First-principles data

| Formula | Symmetry | System | Method | Result | measured |
|---|---|---|---|---|---|
| LiPd6Cd | P4/mmm | - | DFT-PBEsol | cell parameter a 3.904 angstrom; cell length c 7.721 angstrom; ρ_calc 10.70 g/cm3; mean distance to the closest neighbouring atom 2.708 angstrom; mean Pd–neighbor distance (12 nearest neighbors) 2.750 angstrom | - |
| rhombohedral BiAlO3 | R3c | - | DFT-r2SCAN | cell parameter a 5.369 angstrom; cell length c 13.33 angstrom | a = 5.375, c = 13.393 Å (trigonal) |
| Fe7Co | Im-3m | - | DFT (LDA) | cell parameter a 5.513 angstrom | - |
| Pb2SO | - | sheet | DFT-PBEsol | cell parameter a 4.493 angstrom; mean distance to the closest neighbouring atom 2.582 angstrom; vertical height h between the lowest and highest atoms 2.545 angstrom; mean O–neighbor distance (4 nearest neighbors) 2.582 angstrom; mean S–neighbor distance (4 nearest neighbors) 2.582 angstrom | - |
| monoclinic ordered In0.6Ga0.4As0.4Sb0.6 | Cm, no. 8 | - | DFT-PBEsol | cell parameter a 14.55 angstrom; cell parameter along the b axis 4.351 angstrom; cell length c 10.72 angstrom | - |
| tetragonal B2PAs | P-4m2, no. 115 | - | DFT-r2SCAN | cell parameter a 3.292 angstrom; cell length c 4.662 angstrom | - |
| WMoSe3Te | P3m1 | - | PBE+D3(BJ) | cell parameter a 3.334 angstrom; cell length c 12.98 angstrom | - |
| rhombohedral ordered In0.5Ga0.5N | R-3m, no. 166 | - | DFT-PBE | cell parameter a 3.175 angstrom; cell length c 15.63 angstrom | - |
| orthorhombic SnTi2Ba3O9 | Cmm2, no. 35 | N_O (next to 2 Sn), 5.56% N substitution | DFT-r2SCAN | cell parameter a 5.705 angstrom; cell parameter along the b axis 17.12 angstrom; cell length c 4.145 angstrom; doped-site bond distance d_avg, averaged over the 2 nearest neighbours 2.096 angstrom; change in average atomic volume 0.879 % | - |
| tetragonal cobalt disilicide | I4/mmm, no. 139 | Ge_Si, 1-in-16 doping, with +1% equibiaxial strain parallel to (001) | DFT-PBEsol | cell parameter a 3.804 angstrom; cell length c 5.270 angstrom; doped-site bond distance d_avg, averaged over the 4 nearest neighbours 2.341 angstrom; change in average atomic volume 0.610 % | - |
| trigonal Al3Ga3As5Sb | P3m1, no. 156 | Si_As (site 3 of 5), 1 of 15 replaced | DFT-PBE | cell parameter a 4.086 angstrom; cell length c 20.42 angstrom; doped-site bond distance d_avg, averaged over the 4 nearest neighbours 2.426 angstrom; change in average atomic volume -0.534 % | - |
| rhombohedral La2CCl | R-3m, no. 166 | - | DFT-PBEsol | cell parameter a 3.814 angstrom; cell length c 21.58 angstrom | a = 3.878, c = 21.691 Å (diffraction) |
| orthorhombic Zn2NCl | Pna21, no. 33 | - | DFT-PBEsol | cell parameter a 6.095 angstrom; cell parameter along the b axis 7.252 angstrom; cell length c 5.882 angstrom; ρ_calc 4.604 g/cm3; mean distance to the closest neighbouring atom 2.029 angstrom; shortest interatomic distance 1.869 angstrom | a = 6.124 Å (X-ray diffraction, on the paper's own axes) |
| NbWS3Se | P3m1 | Br substituting for S (site 3 of 3), 16.7% Br | PBE+D3(BJ) | cell parameter a 3.265 angstrom; cell length c 12.20 angstrom; doped-site bond distance d_avg, averaged over the 3 nearest neighbours 2.664 angstrom; change in average atomic volume 1.036 % | - |
| trigonal Si2CGe | P3m1, no. 156 | - | DFT-PBE | cell parameter a 3.469 angstrom; cell length c 5.975 angstrom | - |
| orthorhombic ordered Ta0.5Nb0.5P | Imm2, no. 44 | - | DFT-PBE | cell parameter a 3.333 angstrom; cell parameter along the b axis 3.347 angstrom; cell length c 11.44 angstrom; ρ_calc 8.741 g/cm3; mean distance to the closest neighbouring atom 2.538 angstrom; shortest interatomic distance 2.538 angstrom | - |
| wurtzite Si0.5Ge0.5 | P63mc, no. 186 | - | DFT-PBE | cell parameter a 3.943 angstrom; cell length c 6.512 angstrom; ρ_calc 3.815 g/cm3; mean distance to the closest neighbouring atom 2.419 angstrom; mean Ge–neighbor distance (4 nearest neighbors) 2.424 angstrom | - |
| monoclinic NiRuSi2 | P21, no. 4 | Fe_Ru, 25% Fe substitution | DFT-PBEsol | cell parameter a 4.528 angstrom; cell parameter along the b axis 4.561 angstrom; cell length c 4.526 angstrom; doped-site bond distance d_avg, averaged over the 13 nearest neighbours 2.576 angstrom; change in average atomic volume -2.331 % | - |
| B20 CoSi | P213 | Zn substituting for Si, 1 in 16 | DFT-PBE | cell parameter a 4.444 angstrom; doped-site bond distance d_avg, averaged over the 13 nearest neighbours 2.581 angstrom; change in average atomic volume 0.944 % | - |
| Ti3CN2 | P-3m1 | P substituting for N, 25% P | DFT-PBE | cell parameter a 3.080 angstrom; cell length c 7.806 angstrom; doped-site bond distance d_avg, averaged over the 6 nearest neighbours 2.522 angstrom; change in average atomic volume 9.213 % | - |
| monoclinic Ti5HfN6 | C2/m, no. 12 | - | DFT (LDA) | cell parameter a 9.914 angstrom; cell parameter along the b axis 2.997 angstrom; cell length c 8.463 angstrom; ρ_calc 7.328 g/cm3; mean distance to the closest neighbouring atom 2.076 angstrom; interaxial angle β in the conventional cell 115.2 deg | - |
| orthorhombic AlHf3N | Cmcm, no. 63 | O_N, 1 of 6 replaced | DFT-PBEsol | cell parameter a 3.285 angstrom; cell parameter along the b axis 11.25 angstrom; cell length c 8.808 angstrom; doped-site bond distance d_avg, averaged over the 6 nearest neighbours 2.255 angstrom; change in average atomic volume -0.208 % | - |
| In2PAs | I-42d | - | DFT-PBEsol | cell parameter a 5.984 angstrom; cell length c 11.96 angstrom | - |
| monoclinic CaNaHSiO4 | P21, no. 4 | Li_Na, 1 of 4 replaced | DFT-PBEsol | cell parameter a 5.375 angstrom; cell parameter along the b axis 6.973 angstrom; cell length c 5.421 angstrom; doped-site bond distance d_avg, averaged over the 6 nearest neighbours 2.343 angstrom; change in average atomic volume -1.461 % | - |
| β-germanium(IV) nitride | - | B_Ge, 1 of 12 replaced | DFT-PBE | cell parameter a 8.035 angstrom; cell length c 3.063 angstrom; doped-site bond distance d_avg, averaged over the 4 nearest neighbours 1.623 angstrom; change in average atomic volume -3.752 % | - |
| ScGe2SbSe5 | - | two-dimensional crystal | DFT-PBE | cell parameter a 3.985 angstrom; vertical height h between the lowest and highest atoms 13.13 angstrom | - |
| monoclinic GaInO3 | - | Sn_Ga, 1 of 6 replaced | DFT-PBE | cell parameter a 13.32 angstrom; cell parameter along the b axis 3.304 angstrom; cell length c 6.153 angstrom; doped-site bond distance d_avg, averaged over the 4 nearest neighbours 2.012 angstrom; change in average atomic volume 3.208 % | - |
| titania-II | - | - | DFT-PBE | cell parameter a 4.583 angstrom; cell parameter along the b axis 5.575 angstrom; cell length c 4.931 angstrom | a = 4.531, b = 5.501, c = 4.906 Å (powder, on the paper's own axes) |
| rhombohedral BTO | - | - | DFT-PBE | cell parameter a 5.727 angstrom; cell length c 7.070 angstrom | a = 5.656, c = 6.951 Å (rhombohedral, hexagonal axes) |
| CsCl-type CdSr | - | K_Sr, 1 of 16 replaced | DFT-r2SCAN | cell parameter a 4.049 angstrom; doped-site bond distance d_avg, averaged over the 8 nearest neighbours 3.579 angstrom; change in average atomic volume 0.667 % | - |
| orthorhombic lead(II) selenide | Cmcm, no. 63 | - | rev-vdW-DF2 | cell parameter a 4.281 angstrom; cell parameter along the b axis 12.00 angstrom; cell length c 4.471 angstrom | - |
| orthorhombic stannous oxide | Pmn21, no. 31 | - | rev-vdW-DF2 | cell parameter a 3.365 angstrom; cell parameter along the b axis 5.862 angstrom; cell length c 3.859 angstrom; ρ_calc 5.877 g/cm3; mean distance to the closest neighbouring atom 2.149 angstrom; average interlayer distance d 5.862 angstrom | SnO (tP4, P4/nmm): density 6.45 g/cm³ |